crystal, symmetry, case, functional, computed band gap [eV], lab value
Sr2SnTiO6, I4/m, -, PBE0, 5.43, -
HfWO5, Pmn21, P = 8 GPa, TPSS, 0.81, -
LaNbO4, Cmmm, P = 1.5 GPa, GGA-PBEsol, 1.97, "LaNbO4 (C2/c): optical gap 4.35 eV (from a fit that allows for excitons, at an unstated temperature, by diffuse reflectance, on a powder)"
BVO4, I-4, +0.8% uniaxial strain along [110], GGA-PBEsol, 2.89, -
ordered SnS0.6Se1.4, Cm, [010]–[100] shear strain: +3.6%, r2SCAN+D3(BJ), 0.77, -
Sb10Se3, R-3m, -, HSE03, 0.00, -
Sc2AlBi3, P-6m2, -, GGA-PBE, 0.00, -
ordered Si0.5Ge0.5, Cm, -, GW (G₀W₀@PBE), 0.94, "Si0.5Ge0.5 (alloy, amorphous): optical gap 1.45 eV (film, hydrogenated a-Si,Ge:H, about 50 at.% Ge, glow discharge, Tauc plot)"
CsHgSb, P63/mmc, -, HSE, 0.00, -
Na2SiO3, Cmc21, "+2% biaxial strain in (010), no Poisson relaxation", HSE06@PBE, 5.48, -
La4ZrSi2O12, R-3, "-2.4% biaxial strain in (0001), no Poisson relaxation", r²SCAN, 4.34, -
NaAgNb2O6, R3, -, mBJ, 1.96, -
ordered MoS1.5Te0.5, P3m1, -, DFT-LDA, 0.24, -
ordered In0.75Ga0.25Se, P3m1, [1-100]–[0001] shear strain: +5.4%, HSE06@PBE, 0.92, -
LiCaF3, Pm-3m, -, HSE06@PBE, 8.95, -
ordered Ge0.2Si0.8C, R3m, -, GGA-PBE, 1.98, -
SnPtS4, P2/m, +1% biaxial strain in the (001) plane, DFT-LDA, 0.62, -
Cu3PAs, Cmme, -, HSE, 0.00, -
Cd3CTe, Pmmm, -, LDA (VWN), 0.00, -
wurtzite MgTe, -, -, HSE, 3.14, "band gap 3.49 eV (β, wurtzite, direct)"
La2ScAlO6, I4/m, +3% biaxial strain in the (001) plane, GGA-PBEsol, 3.73, -
In2GaScN4, Pm, -, rSCAN, 1.35, -
V2O5, -, 2D sheet, HSE, 3.66, -
Hf3Nb3C2N4, Cm, -, revTPSS, 0.00, -
Sr2ZrGeO6, Fm-3m, at 5 GPa, HSE06@PBE, 6.41, -
Ga2Al2GeO8, C2/m, -0.5% [010] uniaxial strain, HSE06@PBE, 4.89, -
PbCdPF, P4/nmm, -, DFT-LDA, 0.49, -
AuZn3, Pm-3m, -, GGA-PBE, 0.00, "AuZn3 (primitive cubic, Pm-3n): band gap 0 eV (a metal, no gap)"
ordered Rb0.5K0.5Cl, P4/mmm, "-2.4% strain along [001], no Poisson relaxation", PBE0, 6.88, -
InGaAsSb, P3m1, [0001]–[1-100] shear strain: +3%, HSEsol, 0.34, -
NiS, R3m, same cell size and shape as NiSe, DFT-LDA, 0.00, "unstrained NiS (hexagonal NiAs-type, low-temperature phase, P63/mmc): band gap 0.15 eV (single crystal, optical reflectivity)"
PbF2, -, sheet, HSE06@PBE, 4.77, -